{"formula": "Ta3V2CN4", "sg": "P-6m2, no. 187", "xc": "DFT (r2SCAN)", "cell parameter a [Å]": 2.892, "cell parameter along the c axis [Å]": 13.91}
{"formula": "Nb2TiC3", "sg": "C2/m, no. 12", "case": "N at the C position (site 1 of 2), substituted fraction x = 1/18", "xc": "hybrid DFT (HSE06)", "substitutional energy [eV]": -1.23}
{"formula": "Sn2Te5(100) surface", "sg": "C2/m, no. 12", "case": "17.5 Å thin film", "xc": "HISS", "VBM depth below vacuum [eV]": 5.15}
{"formula": "NbCo(001) surface", "sg": "Pnma, no. 62", "case": "10.0 Å thin film", "xc": "PET-OMat-S (machine-learned potential)", "E_surf [J/m^2]": 2.18}
{"formula": "Mg5Sc4(110) surface", "sg": "I4/mmm, no. 139", "case": "13.3 Å thin film", "xc": "DFT (PBEsol)", "electronic density of states near the Fermi level (within about 0.2 eV) [states/eV per atom]": 1.351}
{"formula": "LaHf2Ir2", "sg": "I4/mmm, no. 139", "xc": "DFT (r2SCAN)", "theoretical band-gap energy [eV]": 0.00}
{"formula": "MgPbSSe", "sg": "P2/m, no. 10", "case": "neutral antisite Pb on the S sublattice, 32-atom supercell, referenced to the pure elements", "xc": "LAK", "remark": "doubtful: it includes the strain energy of another functional's geometry", "E_f [eV]": 4.14}
{"formula": "ZrTa5Ru6(001) surface", "sg": "P2/m, no. 10", "case": "13.6 Å thin film", "xc": "r2SCAN+SOC", "electronic density of states near the Fermi level (within about 0.2 eV) [states/eV per atom]": 0.640}
{"formula": "α-silver vanadium trioxide(001) surface", "sg": "C2/c, no. 15", "case": "10.6 Å thin film", "xc": "rMS-RPBEl", "conduction band minimum below the vacuum level [eV]": 4.53}
{"formula": "Ca2Cu4GaSi3", "sg": "P-4m2, no. 115", "case": "neutral missing Cu atom (site 3 of 3), 30-atom supercell, referenced to the pure elements", "xc": "mBEEF", "remark": "doubtful: it includes the strain energy of another functional's geometry", "E_f [eV]": 0.98}
{"formula": "LaRhP(11-20) surface", "sg": "P6_3/mmc, no. 194", "case": "6.1 Å thin film", "observed": "bulk LaRhP (phase not stated): band gap 0 eV (a metal, no gap)", "xc": "MS1", "theoretical band-gap energy [eV]": 0.00}
{"formula": "zinc dibromide", "case": "2D sheet", "xc": "HISS", "VBM depth below vacuum [eV]": 8.32}
{"formula": "Ti3Zn2O", "sg": "P4_132, no. 213", "xc": "hybrid DFT (HSE06)", "B0 [GPa]": 154}
{"formula": "Y2RuNi3Ga4", "sg": "P-4m2, no. 115", "case": "Sn at the Ga position (site 2 of 3), substituted fraction x = 1/16", "xc": "SevenNet-l3i5 (machine-learned potential)", "substitutional energy [eV]": 0.40}
{"formula": "WCo4Rh4", "sg": "Cm", "xc": "DFT (r2SCAN)", "net spin moment [μB per atom]": 0.99}
{"formula": "CuMnTe2", "sg": "P-4m2, no. 115", "case": "Cd at the Mn position, 25% Cd doping", "xc": "hybrid DFT (HSE06)", "remark": "doubtful: the smearing may have much effect on the result", "total spin magnetic moment of the cell [μB]": 11.13}
{"formula": "BaWFeP2", "sg": "I-4m2", "case": "(100) surface, 5.8 Å film", "xc": "DFT (PBEsol)", "vacuum work function [eV]": 3.54}
{"formula": "PrVO3", "sg": "Pm-3m, no. 221", "observed": "PrVO3 (P21/c): ordered moment 1.62 μB (single crystal, for Pr, 10 K, single-crystal neutron diffraction)", "xc": "DFT (PBEsol)", "electronic density of states near the Fermi level (within about 0.4 eV) [states/eV per atom]": 1.524, "electron spin polarization in an energy window around EF [%]": 68.91, "largest single-site spin moment (m_max) [μB]": 2.113}
{"formula": "ordered Cd0.625Hg0.375Se0.5Te0.5", "sg": "Pm, no. 6", "case": "Ga at the Hg position (site 1 of 3), substituted fraction x = 1/6", "xc": "GAM", "remark": "doubtful: it includes the strain energy of another functional's geometry", "substitutional energy [eV]": -0.46}
{"formula": "Cs2CuBrCl6", "sg": "I4/mmm, no. 139", "xc": "DFT (r2SCAN)", "remark": "doubtful", "hole effective mass (harmonic mean over directions) [m₀]": 0.686}
{"formula": "SrZnC2O6", "sg": "R-3", "case": "S substituting for O, 2.38% S", "xc": "r2SCAN+D3(BJ)-ATM", "remark": "doubtful: the cell isn't fully relaxed", "theoretical largest gap near EF [eV]": 4.154, "theoretical energy gap between occupied and unoccupied states [eV]": 4.154}
{"formula": "CuAl2-type AgIn2", "case": "Cd at the Ag position, 25% Cd doping", "xc": "DFT (r2SCAN)", "electronic density of states near the Fermi level (within about 0.4 eV) [states/eV per atom]": 0.364}
{"formula": "triiron aluminide(100) surface", "sg": "I4/mmm, no. 139", "case": "6.0 Å thin film", "xc": "hybrid DFT (HSE06)", "largest single-site spin moment (m_max) [μB]": 3.108}
{"formula": "Sr2MgAg(110) surface", "sg": "P4/mmm, no. 123", "case": "11.1 Å thin film", "xc": "PET-OMat-S (machine-learned potential)", "E_surf [J/m^2]": 0.39}
{"formula": "BaPb4Se5", "sg": "Immm, no. 71", "xc": "BEEF-vdW", "remark": "doubtful: it includes the strain energy of another functional's geometry", "formation enthalpy [eV/atom]": -0.89}
{"formula": "L12 Fe3Pt", "sg": "Pm-3m", "case": "Ru substituting for Pt, 1 in 8", "xc": "DFT (r2SCAN)", "substitutional energy [eV]": 1.42}
{"formula": "Cu4Zn3", "sg": "I4/mmm", "case": "Ga substituting for Zn (next to 6 Cu and 8 Zn), 1 in 15", "xc": "DFT (r2SCAN)", "electronic density of states near the Fermi level (within about 0.4 eV) [states/eV per atom]": 0.245}
{"formula": "rock-salt neptunium phosphide", "observed": "ordered moment 2.3 μB (NaCl type, for Np, larger of two moments in 3+3- structure)", "xc": "M06-SX", "largest single-site spin moment (m_max) [μB]": 3.422}
{"formula": "GeSb4Se4", "sg": "P-3m1, no. 164", "case": "Bi at the Ge position, substituted fraction x = 1/4", "xc": "r2SCAN+rVV10", "cell parameter a [Å]": 4.132, "cell parameter along the c axis [Å]": 16.63, "⟨d⟩ from the doped site to its 6 NNs [Å]": 2.944, "ΔV_atom/V_atom [%]": 0.854}
{"formula": "ZrAg2In(110) surface", "sg": "P4mm, no. 99", "case": "9.0 Å thin film", "xc": "DFT (r2SCAN)", "E_surf [J/m^2]": 1.17}
{"formula": "ordered InTe0.5Se0.5", "sg": "P-3m1, no. 164", "case": "2D sheet, 1L nanosheet", "xc": "rev-vdW-DF2", "theoretical minimum direct band gap [eV]": 1.048}
{"formula": "BaAsF", "sg": "Cmcm, no. 63", "xc": "r2SCAN+SOC", "remark": "doubtful: it includes the strain energy of another functional's geometry", "formation enthalpy [eV/atom]": -2.60}